MACE-MPA-0 (machine-learned potential) run on Pt2Pd3Sr (#65) finished: enthalpy of formation = -0.47 eV/atom
DFT (PBE) run on NbTiO4 (#7) (remark: doubtful: it includes the strain energy of another functional's geometry) finished: enthalpy of formation = -2.80 eV/atom
DFT (PBE) run on ordered Sr0.25Ca0.75Pb3 (#229) finished: enthalpy of formation = -0.34 eV/atom
DFT (PBE) run on C54 TiSi2 finished: enthalpy of formation = -0.55 eV/atom; vs experimental value: formation enthalpy -171 kJ/mol (solute-solvent drop calorimetry)
PET-MAD-S 1.6 (machine-learned potential) run on ZrTiGe2Si2 (C2) finished: enthalpy of formation = -0.45 eV/atom
PET-OMat-S (machine-learned potential) run on Al2NiPt (#31) finished: enthalpy of formation = -0.76 eV/atom
DFT (PBEsol) run on NaCu3TiSe4 (P-43m) finished: enthalpy of formation = -0.65 eV/atom
DFT (r2SCAN) run on NiAs-type VP (P63/mmc) finished: enthalpy of formation = -0.89 eV/atom; vs experimental value: formation enthalpy -255.2 kJ/mol (298 K, relative to red phosphorus)
vdW-DF2 run on δ-GaSe (#186) (remark: doubtful: it includes the strain energy of another functional's geometry) finished: enthalpy of formation = -0.54 eV/atom; vs experimental value: GaSe (phase not stated): formation enthalpy -0.824 eV/atom (298 K)
LAK run on VTaN2 (#8) (remark: doubtful: it includes the strain energy of another functional's geometry) finished: enthalpy of formation = -1.16 eV/atom
DFT (PBEsol) run on epsilon-Ti2N (remark: doubtful: it includes the strain energy of another functional's geometry) finished: enthalpy of formation = -1.62 eV/atom; vs experimental value: formation enthalpy -397.4 kJ/mol (handbook value quoted as experimental)
optB88-vdW run on CoAl3 (#221) finished: enthalpy of formation = -0.23 eV/atom; vs experimental value: CoAl3 (phase not stated): formation enthalpy -36.4 kcal/mol (298 K)
DFT (r2SCAN) run on Sn3ZrSi4S2O14 (#6) finished: enthalpy of formation = -2.25 eV/atom
PET-MAD-S 1.6 (machine-learned potential) run on PdTa2S6 (#12) (remark: doubtful: it includes the strain energy of another functional's geometry) finished: enthalpy of formation = -1.01 eV/atom
DFT (PBEsol) run on Ni3PdIr2Si3 (#38) finished: enthalpy of formation = -0.61 eV/atom
DFT (PBEsol) run on AlSc2YN4 (#10) finished: enthalpy of formation = -1.68 eV/atom
DFT (PBE) run on RuIr (P-3m1) (remark: doubtful: it includes the strain energy of another functional's geometry) finished: enthalpy of formation = -0.01 eV/atom
SevenNet-0 (machine-learned potential) run on Pb3ZrBa4O12 (#229) finished: enthalpy of formation = -2.12 eV/atom
DFT (PBEsol) run on CdMg3H5F3 (#38) finished: enthalpy of formation = -1.29 eV/atom
DFT (PBE) run on Al2Cd2InScO8 (#6) finished: enthalpy of formation = -2.19 eV/atom
DFT (PBEsol) run on Pb3SSe2 (Immm) finished: enthalpy of formation = -0.54 eV/atom
DFT-LDA run on MoReS4 (Cm), sheet, 1 layer (remark: doubtful: it includes the strain energy of another functional's geometry) finished: enthalpy of formation = -0.74 eV/atom
PET-MAD-S 1.6 (machine-learned potential) run on Pt3AuBi2Sn2 (P3m1) finished: enthalpy of formation = -0.33 eV/atom
DFT (PBEsol) run on CdCaF4 (#12) finished: enthalpy of formation = -3.07 eV/atom